Computed values

Pb2HgSeTe2 [P-3m1] / PET-OMat-S (machine-learned potential) / volume: 31.5 Å³/atom
AlWN2 [Imm2] / PBE / density: 10.15 g/cm³ / mean distance to the nearest neighbour: 2.136 Å / lattice constant a: 2.812 Å / lattice constant b: 5.569 Å / lattice constant c: 4.988 Å / mean distance from the Al site to its 6 nearest neighbours: 2.161 Å
Ca2SbI [P3m1] / PET-OMat-S (machine-learned potential) / energy of formation: -1.27 eV/atom
TaNb2VO10 [P-4], biaxially strained by -1.2% in the (001) plane / PBEsol (remark: doubtful) / hole mass (harmonic mean over directions): 1.736 m_e
GaAlSb2 [Pmn2_1] / r2SCAN+D4 / longitudinal speed of sound in a polycrystal: 4.553 km/s / transverse speed of sound in a polycrystal: 2.629 km/s / elastic Debye temperature: 283.4 K
Ca3Mn2FeGe6 [Immm] / PBE / volume: 18.2 Å³/atom
TaMo2Co8Ni [Pmm2] / MACE-MPA-0 (machine-learned potential) / bulk modulus: 231 GPa
L10 NiCu [P4/mmm], +4.5% biaxial strain in the (100) plane / LDA / volume: 11.1 Å³/atom
InGa2AlO6 [R3], -0.75% uniaxial strain along [1-100] / LDA / lattice constant a: 5.010 Å / lattice constant c: 13.53 Å / density: 6.353 g/cm³ / mean distance to the nearest neighbour: 1.917 Å / shortest distance from Ga to its first shell of neighbours: 1.902 Å / longest distance from Ga to its first shell of neighbours: 2.107 Å
Ge3SiC2 [P3m1], at 2 GPa / rVV10 / density of states within about 0.2 eV of the Fermi level: 0.293 states/eV per atom
SiSn [Pm-3m] / r2SCAN+rVV10 (remark: doubtful: it includes the strain energy of another functional's geometry) / energy of formation: 0.61 eV/atom
SnHfSi2O8 [Imm2] / PBEsol / mean electron mass: 0.33 m_e
ReMoS3Se [P3m1] / LDA / energy of formation: -0.70 eV/atom
SnSiO4 [P2], biaxially strained by -2.4% in the (100) plane / PBEsol / energy relative to the unstrained cell: 3.287 meV/atom / mean in-plane stress, positive in tension: -1.254 GPa
willemite-II silicon nitride [I-43d], +2% [001] uniaxial strain / PW91 / calculated smallest direct gap: 4.184 eV; vs observed: unstrained Si3N4 (c (cubic), Fd-3m): band gap 4.8 eV
CuCoPtNi [Pmmm] / PBEsol / net moment: 0.72 μB/atom
niobium(V) oxide [Pmmn] / PBE0 / calculated band gap: 4.47 eV; vs observed: Nb2O5 (phase not stated): band gap 3.4 eV (approximate)
AgSbHf2O6 [R3] / CHGNet 0.3.0 (machine-learned potential) (remark: without LO-TO splitting) / top optical phonon: 651 cm-1
Ga2TeSe [P-6m2], at 3 GPa / LDA / volume: 24.3 Å³/atom
Au8Sb3As [P4mm] / PBEsol / volume: 19.7 Å³/atom
Bi2Sb2SeTe5, sheet / PBEsol (remark: doubtful) / electron affinity: 4.56 eV
CuCoNiO4 [Pnma] / r²SCAN / net moment: 0.28 μB/atom
B2 HfRu [Pm-3m] / MACE-MPA-0 (machine-learned potential) / volume: 17.1 Å³/atom; vs observed: volume 16.77 Å³/atom (diffraction)
Ba2HfVO6 [P4/mmm], at the lattice parameters of Ba2TiVO6 / PBE / net moment: 0.10 μB/atom